Simulation summary

RPBE against the same structure relaxed again gives Fe2P-type Pt2Ge (compare: structure) a RPBE energy relative to the lower-energy structure reported for its trial of 56 meV atom⁻¹. r2SCAN predicts that the (12-32) surface of LiBa2Ag16 in R3m has a surface energy γ of 0.8 J/m^2. r2SCAN gives La3Co4Si4Cl in I-4m2 a magnetization M of 0.0 μB per atom. HSE06 predicts that Cu4Mg4NiO9 (copper magnesium nickel oxide) in Imm2 has a magnetization M of 0.0 μB per atom. r2SCAN predicts that the (100) surface of MgB2C2 in Pbcn (remark: on (100), C next to Mg, H to C) has an adsorption energy ΔE_ads of CH4 dissociated into neighboring fragments, calculated with r2SCAN of -0.70 eV. HSE06 predicts that NaGaO2 (sodium gallate) in Pna21 has an E_form of -1.9 eV per atom. r2SCAN gives the Zr-Pt-In compound Zr5Pt2In4 in Pnnm an average volume per atom of 21 Å³ per atom. HSE06 with spin-orbit coupling gives Sr4Bi2O in I4/mmm a calculated energy gap of 0.9 eV. r2SCAN+rVV10 gives AcO (actinium oxide) in P3m1 a maximum on-site magnetic moment of 0.11 μB, a magnetization of 0.00 T and an absolute spin polarisation at the Fermi level of 10 %. r2SCAN+U predicts that Sr9Fe5WO21 (strontium iron tungsten oxide) in C2/m (remark: the magnetic order is undecided) has a maximum on-site magnetic moment of 3.84 μB, a magnetization of 0.30 T, an absolute spin polarisation at the Fermi level of 100 % and an energetic preference for ferromagnetism over the lowest-lying alternative ordering of -42 meV per magnetic atom. r2SCAN+rVV10 predicts that Cu7S4 (copper sulfide) in Pnma has an average volume per atom of 15 Å³ per atom. In experiments on it, the volume is 15.48 Å³/atom (diffraction). r2SCAN predicts that Hf4MoC5 (hafnium molybdenum carbide) in I4/m has a bulk modulus B of 265 GPa. r2SCAN predicts that ZnAl2GeAs4 in P-42m has a density ρ of 4.49 g/cm3, an energy relative to the most stable decomposition products of 24 meV atom⁻¹ and a cohesive energy of 3.41 eV per atom. r2SCAN+rVV10 gives Ge3SbAs2 in C2/m a shear modulus μ of 23 GPa and a modulus of elasticity of 55 GPa. r2SCAN predicts that TiSiO4 (titanium orthosilicate) in F-43m has a magnetization M of 0.0 μB per atom. a search for hops corrected in HSE06 (with a learned potential, which alone relaxed some or all structures) gives Ag2MgCl4 in Fd-3m (ion: Mg, by: vacancy, directions: 1) an E_m(V_Mg) along the lowest-barrier path (HSE06) of 0.46 eV.